Computed values

formula & space group & theory & remark & calculated bandgap [eV] & measured \\
\hline
CuTa3O8 & P2_1/c & HSEsol & - & 2.40 & - \\
Hg3UO6 & R-3 & HSE06 & - & 3.48 & - \\
Tl4CaO3 & R-3m & HSE06 with spin-orbit coupling & - & 1.24 & - \\
Ru2HfSi & Fm-3m & r2SCAN+rVV10 & - & 0.35 & - \\
Ag2CdSiTe4 & Pc & HSE06+D3 & - & 1.70 & - \\
ScS & P63/mmc & r2SCAN+rVV10 & - & 0.00 & ScS (Fm-3m): band gap = 0 eV (metallic, no gap) \\
Na3Mg6Sc(PO4)6 & R-3c & HSE06 & - & 6.44 & - \\
LiMgPt & Cmcm & GGA-PBEsol & - & 0.00 & - \\
CuAl4BSe8 & F-43m & HSE06 & - & 0.10 & - \\
YBi2AlO6 & R3 & r²SCAN & - & 3.40 & - \\
ordered Mg0.9375Cd0.0625Te2 & R-3 & HSEsol & - & 1.69 & - \\
Er2HfSeS4 & Pnma & HSE06 & 4f levels left out & 1.84 & - \\
Zn3H2Cl4 & Fdd2 & HSE06 & - & 5.80 & - \\
Hf11Zr7N24 & Amm2 & HSE06 & - & 0.74 & - \\
chalcopyrite ZnSiAs2 & I-42d & HSE06 & - & 1.77 & band gap = 1.74 eV (experimental pseudodirect gap quoted from Landolt-Börnstein) \\
Sc6ZrN7 & C2/m & r²SCAN & - & 0.00 & - \\
CsRb2VTe4 & P2_12_12_1 & HSE06 & - & 1.64 & - \\
Bi2CdSnS5 & P3m1 & r²SCAN & - & 0.96 & - \\
ScHf4Ir3Pt2Sn2Bi2Te & Cm & HSE06 & - & 0.72 & - \\
RhIrSe3 & P2_1/c & HSE06 & - & 0.60 & - \\
Nb7Bi & Pm-3 & r²SCAN & - & 0.00 & - \\
Ba7Cl2F12 & P-6 & HSE06 & - & 7.60 & - \\
Zr2C & P4_2/mnm & GGA-PBEsol & - & 0.00 & - \\
Nd(OH)2F & P2_1/m & HSE06 & 4f levels left out & 6.39 & - \\
Sc6O4Se5 & C2/m & HSE06 & - & 1.92 & - \\
NaCu3TiSe4 & P-42_1m & HSE06 & - & 2.31 & - \\
KIn4(PF6)4Br & I4 & r²SCAN & - & 4.41 & - \\
Ho6ReO12 & P2_1/c & HSE06 & 4f levels left out & 2.20 & - \\
Co4Ge3Sb6Te3 & R-3 & HSE06 & - & 0.96 & - \\
InSbSi2Te6 & R3 & HSE06 & - & 0.97 & - \\
ordered W0.5Mo0.5S2 & R-3m & HSE06 & - & 1.32 & W0.5Mo0.5S2 (alloy, P63/mmc): band gap = 1.4 eV (photoluminescence at ambient conditions) \\
Cs2Rb8Cr11Te16 & Cm & HSE06 & - & 1.56 & - \\